Task: estimate the optB88-vdW result for InH2F (P4/mmm).
Answer: mean density of states in a window of roughly ±0.2 eV centred on E_F 0.067 states/eV per atom

Task: estimate the DFT-PBE result for a 2D sheet of tin vanadium selenide (Sn2VSe6).
Answer: mean density of states in a window of roughly ±0.2 eV centred on E_F 0.489 states/eV per atom, spin polarization P close to the Fermi level 53.02 % and maximum site-projected spin moment 1.090 μB

Task: estimate the RPBE+D3 result for AuIn3 (P63/mmc).
Answer: mean density of states in a window of roughly ±0.2 eV centred on E_F 0.386 states/eV per atom

Q: What does MS2 give for tantalum vanadium carbide (TaVC2) (P-6m2)?
A: The mean density of states in a window of roughly ±0.2 eV centred on E_F is 0.463 states/eV per atom.

Task: estimate the DFT-PBEsol result for Ti2NbVN4 (Pmmm) (-2% biaxial strain in the (001) plane).
Answer: mean density of states in a window of roughly ±0.2 eV centred on E_F 0.538 states/eV per atom and average of the two in-plane principal stresses (tension taken as positive) -12.45 GPa

Task: estimate the PW91 result for the Pd-Sn compound PdSn4 (Ccce).
Answer: mean density of states in a window of roughly ±0.2 eV centred on E_F 0.380 states/eV per atom

Task: estimate the DFT (LDA) result for the Cu-In-Sn compound Cu6InSn (P4/mmm) (remark: doubtful).
Answer: mean density of states in a window of roughly ±0.2 eV centred on E_F 0.327 states/eV per atom

Q: What does PBE+SOC give for SiGe (P63/mmc) (remark: doubtful)?
A: The mean density of states in a window of roughly ±0.2 eV centred on E_F is 0.345 states/eV per atom.

Q: What does PBE+D3 give for indium gold oxide (InAuO) (Cmme) (at 3 GPa)?
A: The mean density of states in a window of roughly ±0.2 eV centred on E_F is 0.097 states/eV per atom.

Q: What does r2SCAN+rVV10 give for C15 Ni2Hf (Fd-3m)?
A: The mean density of states in a window of roughly ±0.2 eV centred on E_F is 0.553 states/eV per atom.

Task: estimate the DFT-PBEsol result for titanium mercury carbide (Ti2HgC2) (P4mm) (+1.5% uniaxial strain along [110]).
Answer: mean density of states in a window of roughly ±0.2 eV centred on E_F 0.310 states/eV per atom

Task: estimate the DFT-PBEsol result for lead tin germanide (Pb4Sn3Ge) (P-43m).
Answer: mean density of states in a window of roughly ±0.2 eV centred on E_F 0.186 states/eV per atom

Task: estimate the DFT-PBEsol result for the W-Ta compound W3Ta4 (R-3m).
Answer: mean density of states in a window of roughly ±0.2 eV centred on E_F 0.876 states/eV per atom

Experiment gives SnPtMn (cubic half-Heusler, F-43m) at ambient pressure an ordered moment of 3.52 μB (for Mn, 2 K, powder neutron diffraction).
Q: What does PW91 give for half-Heusler SnPtMn (F-43m) (at 6 GPa)?
A: The mean density of states in a window of roughly ±0.2 eV centred on E_F is 0.573 states/eV per atom, the Fermi-surface average of v_F is 5.097 10⁵ m/s, the spin polarization P close to the Fermi level is -13.26 % and the maximum site-projected spin moment is 3.486 μB.

Q: What does DFT-PBEsol give for titanium niobium nitride (TiNbN2) (P-6m2)?
A: The mean density of states in a window of roughly ±0.2 eV centred on E_F is 0.454 states/eV per atom and the Fermi-surface average of v_F is 3.761 10⁵ m/s.

Task: estimate the DFT-PBEsol result for famatinite Cu3SbS4 (I-42m) (+1.5% biaxial strain in the (001) plane, other dimensions held) (remark: doubtful).
Answer: mean density of states in a window of roughly ±0.2 eV centred on E_F 0.280 states/eV per atom